First-principles data

We ran PBEsol on neutral S on the Sn site in SrSnS2F in P4/nmm, tetragonal (calculated in a cell of 40 atoms) and found that its density of states within about 0.4 eV of the Fermi energy is 0.239 states/eV per atom.
When LaNi2Ga5 in Immm, orthorhombic is calculated with r2SCAN, the density of states within about 0.4 eV of the Fermi energy is 0.323 states/eV per atom, the VRH shear modulus G is 55.74 GPa, the isotropic Young's modulus in the Voigt–Reuss–Hill (VRH) scheme is 140.9 GPa, the Hill-averaged Poisson ratio is 0.264, the isotropic aggregate VP is 4.824 km/s and the vt (polycrystal) is 2.732 km/s.
We ran HSE06 on a Sr-for-Y substitution in YFeC in P4_2/mmc, tetragonal (site fraction 1/8) and found that its density of states within about 0.4 eV of the Fermi energy is 0.278 states/eV per atom, its spin polarization near the Fermi level is 11.97 % and its largest local spin magnetic moment μ_spin is 2.651 μ_B.
We ran rVV10 on a Ta-for-Sc substitution in Sc2IrAl in Fm-3m, cubic (site fraction 1/16) and found that its density of states within about 0.4 eV of the Fermi energy is 0.517 states/eV per atom.
We ran optPBE-vdW on a neutral Ge vacancy (site 4 of 4) in Ba3Ir4Ge16 in Fmmm (46-atom cell) and found that its density of states within about 0.4 eV of the Fermi energy is 0.435 states/eV per atom.
We ran PBEsol on V4InC2Sb in P-6m2, hexagonal and found that its density of states within about 0.4 eV of the Fermi energy is 0.782 states/eV per atom.
We ran HSE06 on a Li-for-Zn substitution in Y5Zn2Bi in I4/mcm, tetragonal (site fraction 1/8) and found that its density of states within about 0.4 eV of the Fermi energy is 0.628 states/eV per atom.
When ZnV2O4 (I41/amd) is measured, the ordered moment is 0.65 μB (for V, 1.8 K, neutron powder diffraction). We ran vdW-DF2 on tetragonal spinel ZnV2O4 and found that its density of states within about 0.4 eV of the Fermi energy is 0.626 states/eV per atom and its largest local spin magnetic moment μ_spin is 1.636 μ_B.
When Cu2HgGeSe2Te2 in C2, monoclinic is calculated with HSE06, the density of states within about 0.4 eV of the Fermi energy is 0.023 states/eV per atom.
We ran GAM on the neutral Si vacancy (next to 5 Si, 4 Ti and 1 W) in Ti3WSi8 in C222, orthorhombic (calculated in a cell of 24 atoms) and found that its density of states within about 0.4 eV of the Fermi energy is 0.379 states/eV per atom.
We ran rVV10 on a N-for-S substitution (site 2 of 5) in Hf2TaS5Te in P1, triclinic (site fraction 1/20) and found that its density of states within about 0.4 eV of the Fermi energy is 0.328 states/eV per atom.
We ran EV93 on SnGe in P-4m2, tetragonal and found that its density of states within about 0.4 eV of the Fermi energy is 0.088 states/eV per atom.